Simulation summary

When a (001) slab of SnCa₂Ba [Cmcm] (18.0 Å thick) is calculated with HSE03+SOC, the density of states N(E) averaged over approximately E_F ± 0.2 eV is 0.713 states/eV per atom. We ran r2SCAN on the neutral cadmium vacancy in ZnCdMg₄Se₆ [P2/m] (relative to the pure elements, supercell of 48 atoms) and found that its ΔE_f is 2.98 eV. When AlGa₃In₂P₄Sb₂ [Cm] is calculated with r2SCAN+D4 (remark: doubtful: it includes the strain energy of another functional's geometry), the enthalpy of mixing ΔH_mix from the Cm end members In₅AlP₄Sb₂ and Ga₅AlP₄Sb₂ is 12.90 meV/atom. We ran WC on a neutral sulfur-on-gold antisite in AuNaS₂O₈ [P2₁/c] (relative to the pure elements, supercell of 48 atoms) (remark: doubtful: it includes the strain energy of another functional's geometry) and found that its ΔE_f is 0.46 eV. We ran SevenNet-0 (machine-learned potential) on ScRbCs₂F₆ [Fm-3m] (remark: doubtful: the cell and its end members may not have kept one structure) and found that its enthalpy of mixing ΔH_mix from the Fm-3m end members Cs₃ScF₆ and Rb₃ScF₆ is -26.55 meV/atom. We ran HSE06 on a (010) slab of Cu₃O₂F₂ [P2₁/c] (6.0 Å thick) and found that its EA is 4.09 eV. We ran PBEsol on a (100) slab of Ni₆PdPt₂ [P4₂/mnm] (15.3 Å thick) and found that its net spin moment is 0.60 μB per atom. We ran r2SCAN+SOC on a neutral Bi-on-Ca antisite in CaPd3Bi [Imma] (30-atom cell) and found that its density of states N(E) averaged over approximately E_F ± 0.4 eV is 0.441 states/eV per atom. When a (101) slab of cristobalite-type germanium(IV) oxide [P4₁2₁2] (12.3 Å thick) is calculated with HSE06, the EA is 4.54 eV. We ran r2SCAN on a neutral hafnium interstitial in Pt₃Ti₂Hf₃ [P6₃/mcm] (relative to the pure elements, supercell of 32 atoms) and found that its ΔE_f is 3.73 eV. We ran r2SCAN on neutral nitrogen in an interstitial position in Pt₂IrY₃Mg₃ [P31m] (27-atom host supercell) and found that its density of states N(E) averaged over approximately E_F ± 0.4 eV is 0.537 states/eV per atom. We ran r2SCAN on a substitutional rubidium impurity at the barium site in Cu₂YBaGe₂ [P-3m1] (1 out of 4) and found that its density of states N(E) averaged over approximately E_F ± 0.4 eV is 0.398 states/eV per atom. When Sn₂IrZr₆ [P-62m] is calculated with r2SCAN, the lattice parameter along the a axis is 8.024 Å and the unit-cell parameter c is 3.553 Å. We ran r2SCAN0 on CdInTlGeSe₄ [I222] (remark: doubtful: the cell and its end members may not have kept one structure) and found that its enthalpy of mixing ΔH_mix from the I-42m end members Tl₂CdGeSe₄ and In₂CdGeSe₄ is 1.085 meV/atom. When Li substituting for Ga (site 1 of 2) in monoclinic Ga2S3 [Cc] (1 in 24) is calculated with PBEsol (remark: doubtful: the moment doesn't fit the electron count, so bands are partly filled on this k-mesh), the calculated largest energy gap near the Fermi level is 1.417 eV and the calculated gap between the highest occupied and lowest unoccupied levels is 0.000 eV. Experimentally, undoped Ga2S3 (monoclinic, Cc) has a band gap of 3.05 eV (single crystal, 300 K, thermoreflectance). We ran PBEsol on Sn₃InAu₂ [P-6m2] and found that its density of states N(E) averaged over approximately E_F ± 0.4 eV is 0.451 states/eV per atom.